| Compound | Space group | Case | Method | Result | experiment |
|---|---|---|---|---|---|
| ZnSe | P4/nmm | -1.5% biaxial strain in the (001) plane | PBE+D3(BJ) | wavenumber of the lowest-lying optical phonon at the Brillouin zone centre (negative if imaginary) 86.08 cm⁻¹; average high-frequency dielectric constant 7.568 | unstrained ZnSe (F-43m): electronic permittivity = 5.9 |
| TaTe2 | R-3m | +3% uniaxial strain along [11-20], other dimensions held | DFT (LDA) | wavenumber of the lowest-lying optical phonon at the Brillouin zone centre (negative if imaginary) 110.5 cm⁻¹ | - |
| K3NaH4 | Pmmm | - | PET-OMat-S (machine-learned potential) | wavenumber of the lowest-lying optical phonon at the Brillouin zone centre (negative if imaginary) -113.8 cm⁻¹ | - |
| CuPt-ordered AlGaAs2 | - | +1.5% uniaxial strain along [1-100] | DFT-PBE | wavenumber of the lowest-lying optical phonon at the Brillouin zone centre (negative if imaginary) 65.11 cm⁻¹ | - |
| SnGeSiO6 | P2 | - | rigid-ion Morse (force field) | wavenumber of the lowest-lying optical phonon at the Brillouin zone centre (negative if imaginary) -38.48 cm⁻¹ | - |
| alpha-AlLiO2 | - | - | PBE+D3(BJ) | wavenumber of the lowest-lying optical phonon at the Brillouin zone centre (negative if imaginary) 263.0 cm⁻¹ | - |
| CdCaBr4 | P2/m | - | PBE+D3(BJ) | wavenumber of the lowest-lying optical phonon at the Brillouin zone centre (negative if imaginary) 48.20 cm⁻¹; average high-frequency dielectric constant 3.692; static refractive index n(0) averaged over directions 1.921 | - |
| ZrHfSSe3 | P3m1 | - | optB88-vdW | wavenumber of the lowest-lying optical phonon at the Brillouin zone centre (negative if imaginary) 17.63 cm⁻¹ | - |
| YPtBi | F-43m | +1.6% uniaxial strain along [001] | PW91 | wavenumber of the lowest-lying optical phonon at the Brillouin zone centre (negative if imaginary) 104.8 cm⁻¹ | - |
| PtSrSb | P-6m2 | - | DFT-PBE | wavenumber of the lowest-lying optical phonon at the Brillouin zone centre (negative if imaginary) 66.53 cm⁻¹ | - |
| AuFeV2 | P4/mmm | - | PET-OMat-S (machine-learned potential) | wavenumber of the lowest-lying optical phonon at the Brillouin zone centre (negative if imaginary) 122.4 cm⁻¹ | - |
| WMoSe4 | P-6m2 | -0.8% biaxial strain in the (0001) plane | rev-vdW-DF2 | wavenumber of the lowest-lying optical phonon at the Brillouin zone centre (negative if imaginary) 24.29 cm⁻¹ | - |
| FeCaCO2 | P4/mmm | - | SevenNet-0 (machine-learned potential) | wavenumber of the lowest-lying optical phonon at the Brillouin zone centre (negative if imaginary) 85.71 cm⁻¹ | - |
| Co3Cu | P4/mmm | - | PET-OMat-S (machine-learned potential) | wavenumber of the lowest-lying optical phonon at the Brillouin zone centre (negative if imaginary) 140.1 cm⁻¹ | - |
| Cu5Ni3Pt2 | C2/m | - | EAM (force field) | wavenumber of the lowest-lying optical phonon at the Brillouin zone centre (negative if imaginary) 68.12 cm⁻¹ | - |
| MgGeN2 | P3m1 | +6.75% shear strain between [1-100] and [0001] | DFT-PBE | wavenumber of the lowest-lying optical phonon at the Brillouin zone centre (negative if imaginary) 154.0 cm⁻¹ | - |
| K2HF | P4/mmm | +3% biaxial strain in the (110) plane | DFT-r2SCAN | wavenumber of the lowest-lying optical phonon at the Brillouin zone centre (negative if imaginary) 86.01 cm⁻¹; average high-frequency dielectric constant 2.213; static refractive index n(0) averaged over directions 1.488 | - |
| AlOCl | Pmmn | +1% uniaxial strain along [100] | PBE+D3(BJ) | wavenumber of the lowest-lying optical phonon at the Brillouin zone centre (negative if imaginary) 121.0 cm⁻¹ | - |
| SnGeSe4 | - | nanosheet, +2.4% biaxial strain in its plane | PET-OMAD-S (machine-learned potential) | wavenumber of the lowest-lying optical phonon at the Brillouin zone centre (negative if imaginary) 62.68 cm⁻¹ | - |
| Al3P2As | Cc | - | MACE-MPA-0+D3(BJ) (machine-learned potential) | wavenumber of the lowest-lying optical phonon at the Brillouin zone centre (negative if imaginary) 91.93 cm⁻¹ | - |
| ZrS2 | - | nanosheet | DFT-PBEsol | wavenumber of the lowest-lying optical phonon at the Brillouin zone centre (negative if imaginary) 159.1 cm⁻¹ | - |
| tetragonal NbLaO4 | - | +1% biaxial strain in the (001) plane | PET-MAD-S 1.6+D3(BJ) (machine-learned potential) | wavenumber of the lowest-lying optical phonon at the Brillouin zone centre (negative if imaginary) 84.37 cm⁻¹ | - |
| AlGaSb2 | P3m1 | - | PET-MAD-S 1.6 (machine-learned potential) | wavenumber of the lowest-lying optical phonon at the Brillouin zone centre (negative if imaginary) 40.55 cm⁻¹ | - |
| GeSi3 | R3m | at 4 GPa | DFT-PBEsol | wavenumber of the lowest-lying optical phonon at the Brillouin zone centre (negative if imaginary) 80.69 cm⁻¹ | - |